According to revPBE, rock-salt TiN (Fm-3m) (at 6 GPa) has a mean atomic volume of 9.5 Å^3/atom. When TiN (Fm-3m) at ambient pressure is measured, the volume is 9.49 Å³/atom (diffraction).
At the PBEsol level, a two-dimensional (2D) nanosheet of Cd1 Cl2 shows a calculated lowest direct bandgap of 3.972 eV.
According to PBE, tetragonal YOCl (P4/nmm, tetragonal) has a crystallographic density D_x of 4.515 g/cm³, an avg. NN distance r_NN of 2.531 Å, a lattice parameter a of 3.909 Å, a cell length c of 6.755 Å and a mean distance d_avg of the 4 nearest atoms from the Y site of 2.251 Å. Experiment gives YOCl (P4/nmm) a = 3.89, c = 6.59 Å (PbFCl type).
At the SCAN level, beta-SbO2 (C2/c) (-3% uniaxial strain along [100]) shows a calculated E_gap of 2.67 eV. Measurements on unstrained SbO2 (Pna21) find a band gap of 3.26 eV (powder, UV-vis absorption at room temperature).
According to r²SCAN, Al1 Te8 V4 (F-43m, cubic) (at the lattice parameters of Nb4AlTe8) has a net spin moment of 0.54 μB/atom.
According to r²SCAN, Mo1 Si2 Ti1 (Pmm2, orthorhombic) (biaxial ε_∥ = -1.5%, (001) plane) has a maximum distance from Mo to its first-shell neighbors of 3.070 Å and a strain along the (001) plane normal of 2.035 %.
According to GW (G0W0@PBE), Al1 As1 O4 (I-4, tetragonal) has a calculated E_gap of 7.67 eV.
At the MACE-MPA-0 (machine-learned potential) level, Ni1 Pd2 Pt1 Si4 (P4mm, tetragonal) (remark: without LO-TO splitting) shows a highest phonon wavenumber at q = 0 (without LO–TO splitting) of 359 cm-1.
At the PBEsol level, Bi1 Ca1 Fe1 O6 Pb1 (F-43m, cubic) shows a net spin moment of 0.29 μB/atom.
According to PBEsol, C4 Ir4 Sr1 Y1 (F222, orthorhombic) (pressure: 2 GPa) has a lattice parameter a of 6.397 Å, a b-axis lattice constant of 9.295 Å, a cell length c of 9.378 Å, a crystallographic density D_x of 11.83 g/cm³, an avg. NN distance r_NN of 2.159 Å and a shortest center-to-vertex distance in the Ir coordination polyhedron of 1.970 Å.
At the PBE level, TiTaC2 (R3m) (-2% biaxial strain in the (0001) plane) shows a lattice parameter a of 3.318 Å, a cell length c of 16.85 Å, a crystallographic density D_x of 7.838 g/cm³, an avg. NN distance r_NN of 2.050 Å, a shortest center-to-vertex distance in the Ti coordination polyhedron of 2.035 Å and a maximum distance from Ti to its first-shell neighbors of 2.090 Å.
At the HSE06@PBE level, K3 Sb1 Te4 (R3c, rhombohedral) (-2.4% uniaxial strain parallel to [11-20]) shows a calculated E_gap of 1.04 eV.
According to PBEsol, Au2 Cu1 Sn3 (P-3m1, trigonal) (-2% uniaxial strain parallel to [1-100]) has a mean transverse strain ε_trans of 0.680 %.
At the PET-MAD-S 1.6+D3(BJ) (machine-learned potential) level, a two-dimensional (2D) nanosheet of Bi1 Sb1 Se3 (both in-plane lattice constants changed by +2.4%) shows a frequency of the lowest Γ-point optical mode (negative values denote imaginary frequencies) of 40.63 cm-1.
According to PBE, C2 Fe3 (I4/mmm, tetragonal) (biaxial ε_∥ = +1%, (001) plane) has a lattice parameter a of 2.842 Å, a cell length c of 11.55 Å, a crystallographic density D_x of 6.821 g/cm³, an avg. NN distance r_NN of 1.882 Å, a shortest center-to-vertex distance in the Fe coordination polyhedron of 1.861 Å and a maximum distance from Fe to its first-shell neighbors of 2.014 Å.
According to SevenNet-0 (machine-learned potential), As1 Cu1 Li2 (Fm-3m, cubic) (remark: doubtful: the cell is unstable against strain in DFT) has an elastic stiffness constant C11 of 19.05 GPa, an elastic stiffness constant C12 of 57.74 GPa and an elastic stiffness constant C44 of 49.51 GPa.